Simulation summary

[r²SCAN+rVV10] La2Pd2O5 (P42/m): average volume per atom = 13.9 Å³/atom; vs expt.: volume 14.05 Å³/atom (diffraction)
[r²SCAN] Y3ZnIn2 (P4/mmm, No. 123): average volume per atom = 25.1 Å³/atom
[r²SCAN] Ca2Cd3Sn6 (Cmcm): average volume per atom = 27.3 Å³/atom
[r²SCAN+rVV10] Gd2Rh2Hg (P4/mbm): average volume per atom = 20.8 Å³/atom